| crystal | symmetry | system | method | result | experimental value |
|---|---|---|---|---|---|
| NaInSi2O6 pyroxene(001) surface | - | d_slab = 10.3 Å | HISS | calculated minimum direct band gap 3.889 eV | - |
| Ag2HgSnS3Te(010) surface | Cm, No. 8 | d_slab = 12.3 Å | HSE06 | calculated minimum direct band gap 1.692 eV | - |
| Li2PbGeS3Se(010) surface | Cm, No. 8 | d_slab = 18.4 Å | PBEsol | calculated minimum direct band gap 2.077 eV | - |
| BaZnTiSe4 | P4/nbm, No. 125 | - | HISS | calculated minimum direct band gap 3.428 eV; harmonic mean of the directional hole effective masses 0.704 m0 | - |
| magnesium sesquicarbide(010) surface | C2/m, No. 12 | d_slab = 7.0 Å | HSE06 | calculated minimum direct band gap 2.485 eV | - |
| Ga3Al2P3Sb2(100) surface | Imm2, No. 44 | d_slab = 4.0 Å | HSE06 | calculated minimum direct band gap 2.292 eV | - |
| RbC | Pnma | (010) surface, 9.4 Å film | HSE06 | calculated minimum direct band gap 3.062 eV | - |
| SrCaI4 | P2/m, No. 10 | 2D form, 2-layer stack | PBEsol+D3 | calculated minimum direct band gap 3.875 eV | - |
| KNa2P | Pmmn | (100) surface, 4.9 Å film | HSE06 | calculated minimum direct band gap 0.861 eV | - |
| MgHg2S3 | Cmc21, No. 36 | - | HSE12 | calculated minimum direct band gap 2.042 eV | - |
| Bi3SbS2Te4 | Pm, No. 6 | - | HSE06+D3 | calculated minimum direct band gap 0.817 eV | - |
| GaAlBAs3 | Cm, No. 8 | - | PBEsol | calculated minimum direct band gap 0.894 eV | - |
| Re2SSeTe2 | P-1, No. 2 | 2D form, 2-layer stack | HISS | calculated minimum direct band gap 1.733 eV; harmonic mean of the directional hole effective masses 1.434 m0 | - |
| InSeF | C2/m, No. 12 | - | LDA | calculated minimum direct band gap 1.163 eV | - |
| BaSnO3 | R-3 | (11-20) surface, 8.5 Å film | HSE06 | calculated minimum direct band gap 3.942 eV | bulk BaSnO3 (cubic perovskite, Pm-3m): smallest direct gap 3.5 eV (approximate) |
| calcium zinc oxysulfide(11-20) surface | P63mc, No. 186 | d_slab = 7.5 Å | r²SCAN | calculated minimum direct band gap 3.373 eV | CaZnOS (P63mc): optical gap 4.5 eV (the peak of the host exciton's band, not its onset, at 10 K, by luminescence excitation spectroscopy, on a powder) |
| gallium(II) sulfide(001) surface | Pnnm, No. 58 | d_slab = 10.9 Å | HISS | calculated minimum direct band gap 2.594 eV | bulk GaS (P63/mmc): smallest direct gap 2.92 eV (modulated reflectance at room temperature) |
| InGa2AlS6 | C2/c | (001) surface, 9.3 Å film | LDA | calculated minimum direct band gap 1.509 eV | - |
| KClF2(11-20) surface | R-3m, No. 166 | d_slab = 10.8 Å | HSE06 | calculated minimum direct band gap 5.218 eV | - |
| Sc4GeTe4(110) surface | C2/m, No. 12 | d_slab = 15.1 Å | HSE06 | calculated minimum direct band gap 0.694 eV | - |
| monoclinic Sr2ScSbO6(010) surface | - | d_slab = 11.4 Å | r²SCAN | calculated minimum direct band gap 2.807 eV | - |
| Pb3SnSSe3 | Cm, No. 8 | - | HSE12+SOC | calculated minimum direct band gap 0.482 eV | - |
| B3P2As(11-20) surface | P3m1, No. 156 | d_slab = 9.8 Å | r²SCAN | calculated minimum direct band gap 1.075 eV | - |
| Zr2TiO6(100) surface | P42/mnm, No. 136 | d_slab = 9.5 Å | HISS | calculated minimum direct band gap 5.491 eV | - |
| Cd3Zn2S3Te2 | I-4m2 | (100) surface, 8.4 Å film | HSE06 | calculated minimum direct band gap 1.860 eV | - |
| Zr3TiSe8 | R-3m, No. 166 | 2D form, 2-layer stack | HISS | calculated minimum direct band gap 1.036 eV | - |
| cobalt phosphoselenide(001) surface | Pbca, No. 61 | d_slab = 16.6 Å | HSE06 | calculated minimum direct band gap 1.486 eV | - |
| TlCdSbCl6 | P312 | - | HSEsol | calculated minimum direct band gap 3.836 eV | - |
| AsSeCl | P21/m, No. 11 | 2D form, 1 layer thick | HSE06+D3 | calculated minimum direct band gap 1.945 eV | - |
| ZnAlAsSe | R3m | (11-20) surface, 4.0 Å film | HSE12s | calculated minimum direct band gap 3.321 eV | - |
| SiBiTe3 | R-3, No. 148 | 2D form, 1 layer thick | HSE06+D3 | calculated minimum direct band gap 2.315 eV; harmonic mean of the directional hole effective masses 0.766 m0 | bulk SiBiTe3 (R-3): band gap 0.25 eV (infrared absorption edge) |
| TiTe4(110) surface | P4/mcc, No. 124 | d_slab = 9.1 Å | HSE06 | calculated minimum direct band gap 0.498 eV | - |